First-principles data

## MnPt6Ni5 (P4/mmm), under biaxial strain of +1% in the (001) plane
PET-OMat-S (machine-learned potential) results
E_strain: 2.080 meV per atom
average in-plane stress (tensile positive): 2.305 GPa

## CaCdZnS3 (P3m1), under biaxial strain of +2% in the (0001) plane
vdW-DF-C09 results
calculated minimum vertical band gap: 1.613 eV

## CoCu (Pmmn)
PBE results
total magnetic moment per atom: 0.8 Bohr magnetons per atom

## CdMgSSe (P3m1)
MACE-MPA-0 (machine-learned potential) results
V/N: 27 A^3/atom

## WMoTe4 (P-6m2), -1.5% (0001) biaxial strain, out-of-plane dimension fixed
rev-vdW-DF2 results
calculated minimum vertical band gap: 1.043 eV

## Ti3Co3Ge2Si (P-6), under biaxial strain of +1% in the (0001) plane
r2SCAN results
V/N: 13 A^3/atom

## CdZn3S4 (Pm), under biaxial strain of -0.8% in the (100) plane
PBE0 results
calculated E_gap: 3.4 eV
observed: Cd0.25Zn0.75S (alloy, P63mc): band gap 3.2 eV (film, optical absorption)

## Tl2Ga2SeSTe2, two-dimensional structure
HSE06+D3(BJ) results
calculated E_gap: 1.7 eV

## H2SeO4 (P2_12_12_1), uniaxially strained by +0.5% along [010]
r2SCAN+D3(BJ) results
E_strain: -0.050 meV per atom
applied uniaxial stress (σ > 0 for tension): 0.225 GPa

## ZrHfO4 (I-4m2)
PBE results
lowest optical phonon frequency at Γ (imaginary shown as negative): 127.1 cm⁻¹
mean electronic dielectric constant ε∞: 4.258

## 21R-SiC (R3m)
PBEsol results
calculated minimum vertical band gap: 2.847 eV
observed: SiC (3C, F-43m): smallest direct gap 6.0 eV (298 K)

## Bi2FeNiO6 (R3)
r2SCAN results
maximum local spin moment: 3.950 μ_B

## TiTa (Cmmm), +3% uniaxial strain along [100]
PBEsol results
DOS near EF (about ±0.2 eV): 1.788 states/eV per atom
mean Fermi velocity ⟨vF⟩: 3.563 10⁵ m/s
E_strain: 3.854 meV per atom
applied uniaxial stress (σ > 0 for tension): 2.175 GPa

## NbTiN2 (P4/mmm)
MACE-MPA-0 (machine-learned potential) results
bulk modulus B0: 280 GPa

## Sr2CP2Cl2 (C2/m)
PW91 results
V/N: 27 A^3/atom

## CsKSiF6 (F-43m), +1.5% uniaxial strain along [110]
HSE06@PBE results
calculated minimum vertical band gap: 9.401 eV

## C15b Laves phase MgCu4Sn
PBE results
a-axis lattice constant: 7.088 Å
D_calc: 7.410 g/cc
mean nearest-neighbour distance: 2.643 Å
observed: a = 7.042 Å

## ZnBi2O6 (Pmn2_1), uniaxially strained by -1.2% along [010]
PBE results
a-axis lattice constant: 7.991 Å
b-axis length: 5.778 Å
lattice parameter c: 5.444 Å
D_calc: 7.655 g/cc
mean nearest-neighbour distance: 2.109 Å
distance from bismuth to the closest atom in its first coordination shell: 2.108 Å

## KLiTe (P4/nmm)
PBEsol results
electron band mass: 0.24 m_e

## ZnGeSe2 (P4mm)
r2SCAN+rVV10 results
DOS near EF (about ±0.2 eV): 0.179 states/eV per atom
mean Fermi velocity ⟨vF⟩: 5.573 10⁵ m/s

## Al6N5P (P-6m2)
PBE+D3 results
hole conductivity effective mass (directional harmonic mean): 1.602 m_e

## GeSi3 (Cm), +0.75% uniaxial strain along [100]
PBEsol results
hole conductivity effective mass (directional harmonic mean): 0.180 m_e
E_strain: 0.559 meV per atom
applied uniaxial stress (σ > 0 for tension): 1.140 GPa

## CoNiAu2Sn4 (C2/m), under biaxial strain of -4.5% in the (001) plane
WC results
calculated E_gap: 0.0 eV

## B1 PbTe
PET-OMat-S (machine-learned potential) results
V/N: 35 A^3/atom
observed: volume 33.36 Å³/atom (120 K, diffraction)

## CsTlBrF2 (Imm2)
PBE results
a-axis lattice constant: 7.944 Å
b-axis length: 9.753 Å
lattice parameter c: 7.595 Å
D_calc: 5.138 g/cc
mean nearest-neighbour distance: 2.560 Å

## In2Ga2AlP5 (R3m), under biaxial strain of -3.6% in the (0001) plane
PBEsol results
electron band mass: 0.35 m_e

## NiAs-type NiSe, under biaxial strain of +2% in the (0001) plane
PET-OMat-S (machine-learned potential) results
V/N: 16 A^3/atom
observed: unstrained NiSe (P63/mmc): volume 15.55 Å³/atom (diffraction)

## BiSbTe3, sheet
HSE06 results
calculated minimum vertical band gap: 1.431 eV

## wolframite-type ZnWO4, under biaxial strain of -0.5% in the (001) plane
HSE06@PBE results
calculated minimum vertical band gap: 4.702 eV

## LiVTe2 (R-3m)
PET-OMat-S (machine-learned potential) results
C44: 14.07 GPa
VRH Poisson's ratio: 0.320
aggregate compressional wave velocity VP: 3.043 km/s
isotropic aggregate VS: 1.565 km/s
elastic-constant Debye temperature TD: 181.8 K

## Zn2HfSnO6 (R3), under biaxial strain of -2% in the (0001) plane
PBE results
V/N: 12 A^3/atom

## CoTiCu2 (Pmmm)
MACE-MPA-0 (machine-learned potential) results
lowest optical phonon frequency at Γ (imaginary shown as negative): 87.20 cm⁻¹